| Compound | Symmetry | Case | measured | Method | Remark | Result |
|---|---|---|---|---|---|---|
| rhombohedral InHfS2 | R-3m | - | - | r2SCAN+rVV10 | - | formation energy per atom -1.28 eV atom⁻¹ |
| tetragonal LuZrGe | P4/nmm | - | - | DFT-r2SCAN | - | cell volume per atom 22.1 Å3/atom |
| orthorhombic BaGa2Te4 | Cccm | temperature: 300, grain: 50 | - | Boltzmann equation in PET-MAD, on a structure that the potential relaxed and DFT didn't | - | relative weight of the Wigner coherence term in κ_lat at room temperature (BTE with an ML interatomic potential) 5 %; 4ph share of the total scattering rate of heat-carrying phonons at room temperature (phonon BTE with an ML potential) 8 %; phonon mean free path at which the normalized cumulative κL reaches 0.5 (BTE with an MLFF, T = 300 K) 22.1 nm; mean phonon thermal conductivity κph at room temperature and 50 nm grain size from the Boltzmann transport equation with a machine-learned interatomic potential 0.98 W/m-K |
| tetragonal Na5Y4Si4O16F | I-4 | - | - | DFT-r2SCAN | - | cell volume per atom 12.0 Å3/atom |
| hexagonal K3ScSi2O7 | P6_3/mmc | - | volume = 14.28 Å³/atom (diffraction) | DFT-r2SCAN | - | cell volume per atom 14.4 Å3/atom |
| orthorhombic Sr2YCu3O7 | Pmmm | - | - | DFT-r2SCAN | - | magnetic moment 0.00 μB per atom |
| orthorhombic BaEuSiO4 | Pnma | - | - | DFT-r2SCAN | the magnetic order is undecided | maximum local magnetic moment 6.74 μ_B; magnetization 0.75 T; energetic preference for ferromagnetism over the lowest-lying alternative ordering 1 meV per magnetic atom |
| hexagonal CaNiAs | P-6m2 | - | - | DFT-r2SCAN | - | formation energy per atom -0.91 eV atom⁻¹ |
| monoclinic CsSeS | C2/c | - | - | r2SCAN+rVV10 | - | formation energy per atom -0.81 eV atom⁻¹ |
| tetragonal Rb2InBrCl2 | I4/mmm | - | - | DFT-HSE06 | - | calculated direct band gap 2.63 eV |
| rhombohedral thallium bismuth disulfide (TlBiS2) | R-3m | - | - | DFT-r2SCAN | - | formation energy per atom -0.50 eV atom⁻¹ |
| monoclinic CaAsO2Cl | P2_1/m | - | - | r2SCAN with independent particles and HSE06's gap, where absorption reaches 1 per μm | by direct transitions alone, 0.64 eV above the indirect gap | photon energy at which the absorption coefficient reaches 1 μm⁻¹ 5.42 eV |
| tetragonal PbAlI5 | P4/n | - | - | r2SCAN+rVV10 | - | density ρ 4.91 g cm⁻³; energy relative to competing phases 28 meV atom⁻¹; E_coh per atom 2.73 eV atom⁻¹ |
| trigonal AgCdScI6 | P312 | - | - | r2SCAN+rVV10, averaged at 300 K | - | avg. mh* 0.82 m₀ |
| LiCdSb | F-43m | - | - | DFT-HSE06 | - | magnetic moment 0.00 μB per atom |
| tetragonal Li2Hg3 | P4/mbm | - | - | DFT-PBEsol | - | magnetic moment 0.00 μB per atom |
| AlIBr4 | C2/c | - | - | rev-vdW-DF2 | - | density ρ 4.02 g cm⁻³; energy relative to competing phases 34 meV atom⁻¹ |
| YbAl2C2 | P-3m1 | - | - | DFT-r2SCAN | - | calculated band-gap energy 0.00 eV |
| NaCaTi2SiO6(PO4) | C2 | - | - | DFT-r2SCAN | - | G 68 GPa; Young modulus 171 GPa |
| cubic caesium lead fluoride | Pm-3m | - | volume = 21.77 Å³/atom (diffraction) | rev-vdW-DF2 | - | cell volume per atom 22.9 Å3/atom |
| orthorhombic CsKAsP2 | Fmmm | - | - | DFT-r2SCAN | - | formation energy per atom -0.56 eV atom⁻¹ |
| CaTa2O6 | Pm-3 | - | - | DFT-r2SCAN | - | density ρ 7.02 g cm⁻³; energy relative to competing phases 87 meV atom⁻¹; E_coh per atom 7.10 eV atom⁻¹ |
| hexagonal RaHfS3 | P6_3/mmc | - | - | an independent-particle absorption spectrum (r2SCAN, shifted to HSE06's gap) | - | ion-clamped dielectric constant within the independent-particle approximation (IPA) 6.92; Δn(ω→0) in the IPA 0.263; independent-particle refractive index in the long-wavelength limit 2.63; polarization anisotropy of the absorption onset 0.49 eV; calculated optical absorption edge minus bandgap 0.12 eV |
| cubic TmHg | Pm-3m | - | - | PBEsol, fully quasi-harmonic | - | fully quasi-harmonic average linear thermal expansivity at room temperature using the PBEsol functional 13.9 10⁻⁶/K |